Simulation summary

formula & space group & system & experiment & method & remark & result \\
\hline
Y$_3$IrZn$_2$Al$_3$ intermetallic & P$\bar{6}$2m, no. 189 & - & - & PET-OMat-S (machine-learned potential) & without LO-TO splitting & highest Γ-point phonon frequency 305 cm^-1 \\
AlB3N4 & P-43m & -1% uniaxial strain along [110] & - & PET-OMAD-S+D3(BJ) (machine-learned potential) & - & mean atomic volume 6.8 Å³/atom \\
potassium silver zirconium selenide KAg$_3$ZrSe$_4$ & P$\bar{4}$3m, no. 215 & - & - & GGA-PBEsol & - & formation energy per atom -0.70 eV/atom \\
calcium magnesium sulfide Ca$_2$MgS$_3$ & Immm, no. 71 & - & - & r²SCAN & - & formation energy per atom -2.16 eV/atom \\
rock-salt CaO & Fm-3m & +2% biaxial strain in the (110) plane, other dimensions held & - & PBEsol0 & - & lowest Γ-point phonon frequency excluding acoustic modes (imaginary reported as negative) 246.9 cm^-1 \\
BaAu$_2$SiSe$_2$Te$_2$ & C2, no. 5 & on the lattice of BaAg2SiSe2Te2 & - & PET-OMat-S (machine-learned potential) & without LO-TO splitting & highest Γ-point phonon frequency 377 cm^-1 \\
CaZnLaAg intermetallic & P4mm, no. 99 & - & - & HSE & - & incompressibility 38 GPa \\
PoAlGaS$_4$ & I$\bar{4}$, no. 82 & - & - & r²SCAN & - & static dielectric constant 12.2 \\
D022 tantalum trialuminide & - & - & volume = 15.75 Å³/atom (293 K, diffraction) & SCAN & - & mean atomic volume 15.5 Å³/atom \\
SnGe$_2$N$_4$ & Imma, no. 74 & +1.5% biaxial strain in the (010) plane & - & GGA-PBEsol & - & lowest Γ-point phonon frequency excluding acoustic modes (imaginary reported as negative) 98.83 cm^-1; average κ$_L$ at 300 K 21.14 W/m·K; lattice thermal conductivity (κ$_{xx}$ + κ$_{yy}$ + κ$_{zz}$)/3 at 300 K with one isotope per element 21.94 W/m·K \\
francium copper titanium telluride Fr$_2$Cu$_2$TiTe$_4$ & C222, no. 21 & - & - & r2SCAN+D3(BJ) & - & formation energy per atom -0.81 eV/atom \\
trigonal AlInWO6 & P312, #149 & - & - & HSE & - & calculated density 7.454 g/cm³; nearest-neighbor distance averaged over all atoms 1.945 Å; lattice parameter a 4.989 Å; c-axis length 4.358 Å; average distance from Al to its 6 nearest neighbors 1.926 Å; average distance from In to its 6 nearest neighbors 2.129 Å \\
hafnium platinum germanide HfPtGe$_2$ & P4/nmm, no. 129 & - & - & PET-OMat-S (machine-learned potential) & - & Voigt–Reuss–Hill shear modulus 48.67 GPa; Young's modulus E in the Hill approximation 129.5 GPa; C11 173.1 GPa; C12 135.7 GPa; C13 84.81 GPa; C33 190.5 GPa \\
Ga8TeSe7 & P3m1 & +1.5% uniaxial strain along [11-20], other dimensions held & - & r2SCAN+D3(BJ) & - & lowest Γ-point phonon frequency excluding acoustic modes (imaginary reported as negative) 11.18 cm^-1 \\
elemental silver & Fm$\bar{3}$m, no. 225 & -1% uniaxial strain along [110] & - & SCC-DFTB (tight binding) & - & density of states within about 0.2 eV of the Fermi energy 0.337 states/eV per atom; average Fermi velocity 11.68 10⁵ m/s; energy difference ΔE with respect to the unstrained lattice 0.177 meV/atom; uniaxial stress (tension positive) -0.412 GPa \\
Ca$_2$Ir intermetallic & Fm$\bar{3}$m, no. 225 & - & - & r²SCAN & without LO-TO splitting & highest Γ-point phonon frequency 211 cm^-1 \\